{"compound": "monoclinic Ru2GeSi", "space_group": "P2_1", "method": "DFT (r2SCAN)", "cell volume per atom [Å3/atom]": 13.7}
{"compound": "monoclinic ScGa3In2N6", "space_group": "Pm", "method": "PET-OMat-S (machine-learned potential)", "cell volume per atom [Å3/atom]": 11.4}
{"compound": "Ni3Sn4", "space_group": "C2/m", "measured": "volume = 17.86 Å³/atom (diffraction)", "method": "DFT (PBE)", "cell volume per atom [Å3/atom]": 18.4}
{"compound": "tetragonal SnSiO4", "space_group": "P-42_1m", "method": "PET-OMat-S (machine-learned potential)", "cell volume per atom [Å3/atom]": 10.2}
{"compound": "rock-salt baria", "method": "MACE-MPA-0 (machine-learned potential)", "cell volume per atom [Å3/atom]": 21.8}
{"compound": "monoclinic KTl2Li3I3Br3", "space_group": "Cm", "method": "DFT (r2SCAN)", "cell volume per atom [Å3/atom]": 31.5}
{"compound": "tetragonal Hf2GeSiO8", "space_group": "I-4m2", "method": "DFT (PBEsol)", "cell volume per atom [Å3/atom]": 11.2}
{"compound": "NbMoN2", "space_group": "P3m1", "method": "PET-MAD-S 1.6 (machine-learned potential)", "cell volume per atom [Å3/atom]": 10.4}
{"compound": "monoclinic In3GaAl2N6", "space_group": "Cm", "method": "DFT (r2SCAN)", "cell volume per atom [Å3/atom]": 13.0}
{"compound": "rhombohedral Al2InGaO6", "space_group": "R3", "method": "SevenNet-l3i5+D3(BJ) (machine-learned potential)", "cell volume per atom [Å3/atom]": 9.8}
{"compound": "orthorhombic NbVO5", "space_group": "Pmn2_1", "method": "SevenNet-l3i5 (machine-learned potential)", "cell volume per atom [Å3/atom]": 13.8}
{"compound": "trigonal GaAl2Sb3", "space_group": "P3m1", "method": "DFT (PBEsol)", "cell volume per atom [Å3/atom]": 29.1}
{"compound": "SiO2", "space_group": "Pna21", "measured": "SiO2 (P3221): volume = 12.56 Å³/atom (298 K, diffraction)", "method": "DFT (PBEsol)", "cell volume per atom [Å3/atom]": 15.2}
{"compound": "orthorhombic Mg3B2S6", "space_group": "Pnnm", "method": "DFT (PBE)", "cell volume per atom [Å3/atom]": 18.6}
{"compound": "orthorhombic CuSeS", "space_group": "Pmn2_1", "method": "DFT (PBE)", "cell volume per atom [Å3/atom]": 18.3}
{"compound": "trigonal WMoC", "space_group": "P3m1", "method": "PET-MAD-S 1.6 (machine-learned potential)", "cell volume per atom [Å3/atom]": 12.5}